Simulation summary

DFT-r2SCAN gives BaSrMgPd (R3m, #160) an a of 4.620 angstrom, a c-axis length of 25.12 angstrom, a crystallographic density Dx of 3.816 g cm⁻³, a mean nearest-neighbour distance of 3.064 angstrom and a shortest interatomic contact of 2.667 angstrom.
DFT-PBEsol predicts that La3Ga3Al8 (Immm, #71) has an a of 4.433 angstrom, a b-axis lattice constant of 10.12 angstrom and a c-axis length of 12.81 angstrom.
DFT-r2SCAN gives Cu2HfS3 (P21/m, #11) an a of 6.151 angstrom, a b-axis lattice constant of 3.673 angstrom, a c-axis length of 10.10 angstrom, a crystallographic density Dx of 5.861 g cm⁻³, a mean nearest-neighbour distance of 2.300 angstrom and a lattice angle β of the conventional cell of 94.25 deg.
Experiment gives WN (P-6m2) a = 2.893, c = 2.826 Å (simple hexagonal, 298 K). DFT-r2SCAN predicts that delta-WN has an a of 2.850 angstrom and a c-axis length of 2.894 angstrom.
DFT-r2SCAN predicts that hafnium at the molybdenum position (Hf_Mo) in Ti3Mo2Ni (P4/mmm, #123) (1 of 8 replaced) has an a of 3.145 angstrom, a c-axis length of 9.247 angstrom, a doped-site bond distance d_avg, averaged over the 14 nearest neighbours of 2.943 angstrom and a volume change per atom of 1.943 %.
DFT-r2SCAN gives Fe substituting for Cu in Hf4CuZn (P4/mmm) (1 in 4) an a of 3.179 angstrom, a c-axis length of 11.19 angstrom, a doped-site bond distance d_avg, averaged over the 12 nearest neighbours of 2.919 angstrom and a volume change per atom of -0.529 %.
DFT-r2SCAN gives gold at the palladium position (Au_Pd) in CaPt3PdB (P6/mmm, #191) (1 of 6 replaced) an a of 5.456 angstrom, a c-axis length of 7.571 angstrom, a doped-site bond distance d_avg, averaged over the 6 nearest neighbours of 2.793 angstrom and a volume change per atom of 0.461 %.
DFT-r2SCAN predicts that zinc at the palladium position (Zn_Pd) (5-fold site) in Ca2Pd3AgSb4 (C222, #21) (1 of 9 replaced) has an a of 6.454 angstrom, a b-axis lattice constant of 6.437 angstrom, a c-axis length of 11.20 angstrom, a doped-site bond distance d_avg, averaged over the 5 nearest neighbours of 2.728 angstrom and a volume change per atom of 0.763 %.
DFT-HSE06 gives selenium at the tellurium position (Se_Te) (next to 1 Ba, 2 Ca and 3 Sr) in BaSr2CaTe4 (P2/m, #10) (1 of 16 replaced) an a of 8.188 angstrom, a b-axis lattice constant of 4.735 angstrom, a c-axis length of 8.193 angstrom, a doped-site bond distance d_avg, averaged over the 6 nearest neighbours of 3.252 angstrom and a volume change per atom of -1.053 %.
DFT-r2SCAN gives Ba3Cu2Si4 (C2/m) an a of 12.48 angstrom, a b-axis lattice constant of 4.109 angstrom, a c-axis length of 8.874 angstrom, a crystallographic density Dx of 4.757 g cm⁻³, a mean nearest-neighbour distance of 2.741 angstrom and a lattice angle β of the conventional cell of 91.62 deg.
DFT-PBEsol gives zinc at the cobalt position (Zn_Co) in TaRuCoPt (Pmmm, #47) (1 of 8 replaced) an a of 3.746 angstrom, a b-axis lattice constant of 3.748 angstrom, a c-axis length of 3.944 angstrom, a doped-site bond distance d_avg, averaged over the 12 nearest neighbours of 2.733 angstrom and a volume change per atom of 0.793 %.
DFT-r2SCAN predicts that Nb6Mo5Pt (Immm, #71) has an a of 4.550 angstrom, a b-axis lattice constant of 6.433 angstrom, a c-axis length of 13.65 angstrom, a crystallographic density Dx of 10.24 g cm⁻³, a mean nearest-neighbour distance of 2.769 angstrom and a shortest interatomic contact of 2.756 angstrom.
DFT-r2SCAN gives Pt substituting for Cu in CuF3 (Im-3) (1 in 8) an a of 7.338 angstrom, a doped-site bond distance d_avg, averaged over the 6 nearest neighbours of 1.915 angstrom and a volume change per atom of 1.899 %.
DFT-PBEsol predicts that chlorine at the selenium position (Cl_Se) (next to 1 Pb and 5 Sn) in PbSnSe2 (P4/nmm, #129) (x_Cl = 25%) has an a of 4.290 angstrom, a c-axis length of 12.12 angstrom, a doped-site bond distance d_avg, averaged over the 6 nearest neighbours of 3.060 angstrom and a volume change per atom of 2.231 %.
DFT-r2SCAN gives Mg2Cd2S3Se (Cmmm, #65) an a of 7.647 angstrom, a b-axis lattice constant of 10.84 angstrom and a c-axis length of 3.822 angstrom.
DFT-r2SCAN gives antimony at the sulfur position (Sb_S) (site 1 of 3) in AgCu2PS4 (Pmn21, #31) (1 of 16 replaced) an a of 7.661 angstrom, a b-axis lattice constant of 6.377 angstrom, a c-axis length of 6.217 angstrom, a doped-site bond distance d_avg, averaged over the 4 nearest neighbours of 2.552 angstrom and a volume change per atom of 2.806 %.
DFT-r2SCAN predicts that oxygen at the nitrogen position (O_N) (site 1 of 2) in Mg3WN3 (Cmcm, #63) (x_O = 4.17%) has an a of 8.388 angstrom, a b-axis lattice constant of 8.634 angstrom, a c-axis length of 4.426 angstrom, a doped-site bond distance d_avg, averaged over the 6 nearest neighbours of 2.171 angstrom and a volume change per atom of -0.234 %.
DFT-r2SCAN predicts that ruthenium at the iridium position (Ru_Ir) in BaIr2Ga9 (P6/mmm, #191) (1 of 4 replaced) has an a of 8.162 angstrom, a c-axis length of 3.979 angstrom, a doped-site bond distance d_avg, averaged over the 3 nearest neighbours of 2.344 angstrom and a volume change per atom of -0.403 %.
DFT-r2SCAN predicts that chlorine at the oxygen position (Cl_O) in La3GaO (Pm-3m, #221) (1 of 8 replaced) has an a of 5.060 angstrom, a doped-site bond distance d_avg, averaged over the 6 nearest neighbours of 2.679 angstrom and a volume change per atom of 3.101 %.
DFT-r2SCAN gives LaPt4Ga6 (P-6m2, #187) an a of 7.364 angstrom, a c-axis length of 4.049 angstrom, a crystallographic density Dx of 11.68 g cm⁻³, a mean nearest-neighbour distance of 2.615 angstrom and a mean interatomic distance between platinum and its 8 nearest neighbouring atoms of 2.663 angstrom.
DFT-r2SCAN predicts that tellurium at the indium position (Te_In) in thortveitite-type In2Si2O7 (1 of 10 replaced) has an a of 6.731 angstrom, a b-axis lattice constant of 8.667 angstrom, a c-axis length of 4.680 angstrom and a volume change per atom of 0.876 %.
In the lab, Ge (P63/mmc) shows a = 3.986, c = 6.577 Å (nanostructure, synchrotron X-ray diffraction). DFT-r2SCAN gives 2H-Ge an a of 3.995 angstrom and a c-axis length of 6.597 angstrom.
DFT-HSE06 gives ruthenium at the germanium position (Ru_Ge) in thortveitite-type Sc2Ge2O7 (1 of 6 replaced) an a of 6.526 angstrom, a b-axis lattice constant of 8.754 angstrom, a c-axis length of 4.958 angstrom, a doped-site bond distance d_avg, averaged over the 4 nearest neighbours of 1.864 angstrom and a volume change per atom of 0.948 %.
DFT-PBEsol predicts that a (100) film of FeIr2Rh (about 8 Å thick ({110} on the underlying tetragonal axes)) has an a of 3.776 angstrom, a b-axis lattice constant of 7.457 angstrom, a mean nearest-neighbour distance of 2.581 angstrom and a vertical distance between the top and bottom atoms of 5.525 angstrom.
DFT-r2SCAN predicts that O substituting for C in ZrTaAlC (P63mc) (5.56% O) has an a of 3.171 angstrom, a c-axis length of 14.31 angstrom, a doped-site bond distance d_avg, averaged over the 6 nearest neighbours of 2.259 angstrom and a volume change per atom of -0.354 %.
DFT-r2SCAN predicts that nickel at the copper position (Ni_Cu) in BaCu2O2 (I41/amd, #141) (1 of 12 replaced) has an a of 5.724 angstrom, a c-axis length of 10.04 angstrom, a doped-site bond distance d_avg, averaged over the 2 nearest neighbours of 1.815 angstrom and a volume change per atom of -0.124 %.
DFT-r2SCAN gives tellurium at the selenium position (Te_Se) in CdZn3S3Se (Pmm2, #25) (1 of 4 replaced) an a of 3.952 angstrom, a b-axis lattice constant of 3.954 angstrom, a c-axis length of 11.28 angstrom, a doped-site bond distance d_avg, averaged over the 4 nearest neighbours of 2.576 angstrom and a volume change per atom of 1.566 %.
r2SCAN+D3(BJ) gives bismuth at the selenium position (Bi_Se) (next to 2 Ti and 1 Zr) in ZrTiSe4 (P2/m, #10) (1 of 16 replaced) an a of 6.099 angstrom, a b-axis lattice constant of 3.680 angstrom, a c-axis length of 6.364 angstrom, a doped-site bond distance d_avg, averaged over the 3 nearest neighbours of 2.949 angstrom and a volume change per atom of 0.565 %.
DFT-r2SCAN predicts that Ni3AuZn2 (P4/mmm, #123) has an a of 2.837 angstrom, a c-axis length of 9.229 angstrom, a crystallographic density Dx of 11.26 g cm⁻³, a mean nearest-neighbour distance of 2.488 angstrom and a shortest interatomic contact of 2.444 angstrom.
DFT-r2SCAN predicts that Ta2RuPt (I4/mmm) has an a of 4.069 angstrom and a c-axis length of 7.696 angstrom.
DFT-PBEsol gives EuRu2Si2 (I4/mmm, #139) an a of 4.164 angstrom, a c-axis length of 9.727 angstrom, a crystallographic density Dx of 8.079 g cm⁻³, a mean nearest-neighbour distance of 2.530 angstrom and a mean interatomic distance between ruthenium and its 4 nearest neighbouring atoms of 2.362 angstrom.
DFT-r2SCAN predicts that zirconium at the scandium position (Zr_Sc) (next to 3 La and 9 Sc) in La2Sc3 (R-3m, #166) (1 of 21 replaced) has an a of 3.475 angstrom, a c-axis length of 41.33 angstrom, a doped-site bond distance d_avg, averaged over the 12 nearest neighbours of 3.370 angstrom and a volume change per atom of -0.400 %.